{"compound": "Ca1 O6 Ru2 Sr1", "space_group": "No. 123", "method": "r²SCAN", "remark": "doubtful: it includes the strain energy of another functional's geometry", "formation energy per atom [eV per atom]": -1.98}
{"compound": "Mo1 W1", "space_group": "No. 65", "system": "(010)-plane biaxial strain: -0.75%", "method": "EAM (force field)", "total energy per atom referenced to zero strain [meV per atom]": 2.935, "mean biaxial stress (tension positive) [GPa]": -4.003}
{"compound": "Pd2Ir2GeSi", "space_group": "P-6m2", "method": "LDA", "volume per atom [Å³ per atom]": 13.7}
{"compound": "rock-salt AgF", "space_group": "Fm-3m", "method": "PBEsol+D3(BJ)", "⟨vF⟩ [10⁵ m/s]": 2.193}
{"compound": "C2 Ge1 Si2 Sn1", "space_group": "No. 44", "method": "r²SCAN", "electronic density of states near the Fermi level (within about 0.2 eV) [states/eV per atom]": 0.262}
{"compound": "Na2TiMoO6", "space_group": "R3", "method": "HSEsol", "calculated minimum direct energy gap [eV]": 3.322}
{"compound": "hcp Cu", "space_group": "No. 194", "method": "GGA-PBEsol", "volume per atom [Å³ per atom]": 11.4, "measured": "Cu (Fm-3m): volume = 11.58 Å³/atom (diffraction)"}
{"compound": "Mo1 Se2", "system": "free-standing 2D crystal, in-plane εxx = εyy = +1%", "method": "GGA-PBEsol", "E_vac − E_CBM [eV]": 3.93}
{"compound": "fluorite-type CoSi2", "method": "CHGNet 0.3.0 (machine-learned potential)", "volume per atom [Å³ per atom]": 12.9, "measured": "volume = 12.87 Å³/atom (diffraction)"}
{"compound": "Al1 Bi3 Fe2 O9", "space_group": "No. 65", "method": "PET-OMat-S (machine-learned potential)", "lowest ω_opt(Γ) (< 0 if imaginary) [cm-1]": -230.7}
{"compound": "H2NiO2", "space_group": "C2/m", "method": "rVV10", "magnetic moment [μB per atom]": 0.00}
{"compound": "Se6 Te2 V1 W3", "space_group": "No. 25", "method": "PBE+D3(BJ)", "volume per atom [Å³ per atom]": 20.7}
{"compound": "Mg1 Pb3 S2 Se2", "space_group": "No. 8", "method": "LDA", "calculated minimum direct energy gap [eV]": 1.076}
{"compound": "O6 Sn1 Sr2 Ti1", "space_group": "No. 99", "method": "LDA", "volume per atom [Å³ per atom]": 12.2}
{"compound": "Cl1 Co1 N2 Zr1", "space_group": "No. 22", "system": "(001)-plane biaxial strain: +2.4%", "method": "GGA-PBEsol", "volume per atom [Å³ per atom]": 15.0}
{"compound": "O4 Sc1 Ta1", "space_group": "No. 115", "method": "SevenNet-l3i5 (machine-learned potential)", "formation energy per atom [eV per atom]": -3.02}
{"compound": "Al1 In2 N5 Sc2", "space_group": "No. 12", "system": "+0.75% [010] uniaxial strain", "method": "r²SCAN", "volume per atom [Å³ per atom]": 11.4}
{"compound": "O9 Pb3 Ru2 Sn1", "space_group": "No. 123", "system": "(100)-plane biaxial strain: +2%", "method": "PET-OMat-S (machine-learned potential)", "total energy per atom referenced to zero strain [meV per atom]": 7.905, "mean biaxial stress (tension positive) [GPa]": 4.563}
{"compound": "Bi1 K1 O6 Ti2", "space_group": "No. 123", "method": "GGA-PBE", "formation energy per atom [eV per atom]": -2.40}
{"compound": "RuCuAl", "space_group": "F-43m", "method": "GGA-PBE", "formation energy per atom [eV per atom]": 0.27}
{"compound": "Eu1 H2", "space_group": "No. 225", "method": "PBE+U", "largest on-site spin moment [μ_B]": 6.838}
{"compound": "Sn6S5Se", "space_group": "P-3m1", "method": "PET-OMAD-S (machine-learned potential)", "second-order elastic constant C44 [GPa]": 47.05}
{"compound": "HfNbCN", "space_group": "P-6m2", "method": "GGA-PBEsol", "volume per atom [Å³ per atom]": 13.2}
{"compound": "C6 Si5 Sn1", "space_group": "No. 8", "system": "(001)-plane biaxial strain: -3.6%", "method": "r²SCAN", "a-axis lattice constant [angstrom]": 11.34, "b-axis length [angstrom]": 3.036, "length of lattice vector c [angstrom]": 7.646, "mass density [g/cc]": 4.332, "mean nearest-neighbour distance [angstrom]": 1.870, "smallest first-neighbour distance of tin [angstrom]": 2.038}
{"compound": "Ga1 In1 Se2", "space_group": "No. 8", "method": "r²SCAN+rVV10", "remark": "doubtful: it includes the strain energy of another functional's geometry", "formation energy per atom [eV per atom]": -0.64}
{"compound": "Mo1 Se1 Te1", "system": "free-standing 2D crystal", "method": "PET-OMat-S (machine-learned potential)", "formation energy per atom [eV per atom]": -0.38}
{"compound": "Fe1 Sb1 Ti1", "space_group": "No. 216", "method": "rSCAN", "remark": "doubtful", "magnetic moment [μB per atom]": 0.33}
{"compound": "rocksalt CaO", "method": "rigid-ion Morse (force field)", "Voigt–Reuss–Hill shear modulus [GPa]": 65.91, "VRH Young's modulus [GPa]": 167.2, "second-order elastic constant C11 [GPa]": 269.2, "second-order elastic constant C12 [GPa]": 45.59, "second-order elastic constant C44 [GPa]": 45.59, "measured": "shear modulus = 81.2 GPa (lime, 298 K, isotropic average), Young's modulus = 181 GPa (polycrystal, 273 K), C11 = 223 GPa (NaCl type, single crystal, 298 K), C12 = 60 GPa, C44 = 80.6 GPa (lime, single crystal, 298 K)"}
{"compound": "Ge1 Mn1 O6 Sr2", "space_group": "No. 164", "method": "HSE03", "remark": "not the ground state", "largest on-site spin moment [μ_B]": 2.609}
{"compound": "B2 Fe3 Pt1", "space_group": "No. 42", "method": "AM05", "magnetic moment [μB per atom]": 1.02}
{"compound": "SnPtS4", "space_group": "P2/m", "system": "+1% biaxial strain in the (100) plane", "method": "HSE06@PBE", "calculated band gap [eV]": 1.14}
{"compound": "Cl1 In1", "space_group": "No. 63", "method": "PET-OMat-S (machine-learned potential)", "volume per atom [Å³ per atom]": 31.2, "measured": "Cl1 In1 (P213): volume = 29.56 Å³/atom (diffraction)"}